Simulation summary

At the DFT (LDA) level, ordered Ba0.5Sr0.5Zr0.5Ti0.5O3 (Pmm2) shows an electron effective mass m* of 0.58 mₑ.
At the DFT-PBE level, Li2TaNbS6 (Pmc21) shows an electron effective mass m* of 0.61 mₑ.
According to GLLB-SC, defect chalcopyrite CdGa2Se4 (I-4) has an electron effective mass m* of 0.16 mₑ. When CdGa2Se4 (I-4) is measured, the electron mass is 0.14 m_e (single crystal, 13 K, analysis of measured exciton spectra).
According to DFT-PBEsol, ordered AgGa0.5Al0.5S2 (I-4) has an electron effective mass m* of 0.18 mₑ.